CeCu2Si2 (space group I4/mmm) was studied in r²SCAN+rVV10, where its volume equals 16 Å³ per atom. Experimentally, it has a volume of 16.59 Å³/atom (198 K, diffraction).
Within RPBE, In(OH)3 (space group R-3) is found to have a volume of 10 Å³ per atom.
Within PBEsol, α-manganese sulfate is found to have a volume of 12 Å³ per atom. Experimentally, it has a volume of 12.09 Å³/atom (diffraction).
Within vdW-DF2, alpha-BaZn2As2 is found to have a volume of 26 Å³ per atom. As measured, BaZn2As2 (Pnma) has a volume of 23.19 Å³/atom (diffraction).
In (space group I4/mmm) was studied in RPBE, where its volume equals 29 Å³ per atom. Measurements on In (I4/mmm) find a volume of 26.02 Å³/atom (diffraction).
lithium barium fluoride (space group Pm-3m) was studied in revPBE+D3, where its volume equals 13 Å³ per atom.
C15 NbCr2 was studied in SCAN, where its volume equals 14 Å³ per atom. As measured, it has a volume of 14.13 Å³/atom (diffraction).
Within PBE+D3, AlB2-type LuB2 (space group P6/mmm) is found to have a volume of 11 Å³ per atom. Experimentally, it has a volume of 11.26 Å³/atom (diffraction).
Within B3LYP, rock-salt hafnium carbide (space group Fm-3m) is found to have a volume of 13 Å³ per atom.